First-principles data

According to r2SCAN, B$_2$NP in Pmn2$_1$, #31 has a mass density of 3.193 g cm⁻³, a mean nearest-neighbour distance of 1.681 angstrom, a cell parameter a of 2.881 angstrom, a lattice constant b of 5.066 angstrom, a cell length c of 4.744 angstrom and a first-shell ⟨d⟩ at the B site of 1.680 angstrom.

According to LDA, Sc3InS6 in R3 has a calculated band gap of 1.21 eV.

At the PET-OMat-S (machine-learned potential) level, ordered Cd$_{0.25}$Mg$_{0.75}$O in R3m, #160 shows an average volume per atom of 13.4 Å³ per atom.

At the HSE06 level, Ir4Ni in R-3m (-1% biaxial strain in the (0001) plane) shows a calculated band gap of 0.00 eV.

According to optB86b-vdW, AuCl$_3$Pb in Pm, #6 (remark: doubtful) has a directional harmonic mean hole mass ⟨1/m$_h$*⟩⁻¹ of 2.776 mₑ.

Experiment gives unstrained MoNiO4 (C2/m) an ordered moment of 1.62 μB (for Ni, 1.5 K, neutron powder diffraction). At the r2SCAN+rVV10 level, wolframite-type MoNiO$_4$ (uniaxial strain ε = -2.4% along [100]) (remark: not the ground state) shows a maximum spin magnetic moment on a single atom of 1.663 μB.

According to PBEsol+D3(BJ), MgHgO2 in R-3m (+2% uniaxial strain along [1-100], other dimensions held) has a calculated minimum direct band gap of 2.250 eV.

According to r2SCAN+D3(BJ), HfS$_6$W$_2$ in P-31m, #162 has an electronic DOS in a window of about ±0.2 eV centered on the Fermi energy of 0.451 states/eV per atom.

At the r2SCAN level, Al4P3As in P3m1 (remark: without LO-TO splitting) shows an ω$_{max}$(Γ) of 462 cm^-1.

At the B1WC level, H$_2$K$_2$S in C2/c, #15 shows a calculated band gap of 4.86 eV.

At the r2SCAN+D3(BJ) level, BiGaS$_6$Sb$_2$ in R3m, #160 shows an average volume per atom of 23.2 Å³ per atom.

According to PET-OMAD-S (machine-learned potential), Ag$_2$K in Imma, #74 has a minimum optical phonon frequency ω$_{min}$ at the Γ point (imaginary modes negative) of 43.84 cm^-1.

At the r2SCAN+rVV10 level, CSi$_3$Ta$_8$ in P422, #89 shows an enthalpy of formation of -0.45 eV per atom.

At the mBEEF level, full-Heusler TaFe2Al in Fm-3m (+1.6% biaxial strain in the (110) plane) shows a strain-induced change in total energy of 9.531 meV atom⁻¹ and an average in-plane stress (tensile positive) of 7.692 GPa.

At the PET-OMAD-S (machine-learned potential) level, Zr2Ta2Rh in I4/mmm shows an average volume per atom of 18.2 Å³ per atom.

In the lab, unstrained CoSi2 (Fm-3m) shows a volume of 12.87 Å³/atom (diffraction). According to PBEsol, CaF2-type CoSi$_2$ (-1% (001) biaxial strain) has an average volume per atom of 12.4 Å³ per atom.

At the r2SCAN level, LaNiPdZn in R3m, #160 shows a minimum optical phonon frequency ω$_{min}$ at the Γ point (imaginary modes negative) of 76.48 cm^-1.

At the Stillinger-Weber (force field) level, CdSe in R3m, #160 (uniaxial strain ε = -3% along [1-100]) shows a minimum optical phonon frequency ω$_{min}$ at the Γ point (imaginary modes negative) of 40.70 cm^-1.

At the MACE-MPA-0 (machine-learned potential) level, ordered Ga$_{0.625}$In$_{0.375}$As in P3m1, #156 shows an enthalpy of formation of -0.29 eV per atom.

At the HSE06 level, AgCl$_5$Li$_4$ in R3m, #160 shows a calculated band gap of 4.21 eV.

At the r2SCAN level, Au$_3$CuTa$_4$Zr$_4$ in I4mm, #107 shows an electronic DOS in a window of about ±0.4 eV centered on the Fermi energy of 0.787 states/eV per atom.

At the TPSS level, LuVN2 in P63/mmc (on the lattice of LuNbN2) (remark: doubtful: the gap is so narrow that the bands may be crossed or inverted) shows a calculated band gap of 0.12 eV.

According to HISS+SOC, InIr$_2$Mg in P4/mmm, #123 has an electronic DOS in a window of about ±0.2 eV centered on the Fermi energy of 0.207 states/eV per atom and an average band velocity magnitude at E$_F$ of 10.30 10⁵ m/s.

According to PET-MAD-S 1.6+D3(BJ) (machine-learned potential), AsLaS$_2$ in Cm, #8 has an average volume per atom of 30.0 Å³ per atom.

At the GAM level, Co$_3$Fe$_2$Pd in P4mm, #99 shows an average volume per atom of 12.5 Å³ per atom.

At the LDA level, ordered Sn$_2$Se$_{0.5}$S$_{2.5}$ in Pm, #6 shows a calculated band gap of 0.00 eV.

According to RPA@r2SCAN, Co2TaAl3 in Cmmm has an enthalpy of formation of -0.22 eV per atom.

According to LDA, ordered AlAs$_{0.6}$Sb$_{0.4}$ in I-4m2, #119 has an average volume per atom of 24.6 Å³ per atom.

According to rVV10, HfZrTi2S8 in P3m1 has a minimum optical phonon frequency ω$_{min}$ at the Γ point (imaginary modes negative) of -53.81 cm^-1.

According to MN12-SX, AlCoHfIr in F-43m, #216 has a calculated band gap of 0.00 eV.

At the PBEsol level, ordered W$_{0.375}$Mo$_{0.625}$ in C2, #5 shows an average volume per atom of 15.5 Å³ per atom.

According to r2SCAN+rVV10, Se$_6$SnTiZr in R3, #146 (fixed HfZrSnSe$_6$ cell) has a minimum optical phonon frequency ω$_{min}$ at the Γ point (imaginary modes negative) of 34.23 cm^-1.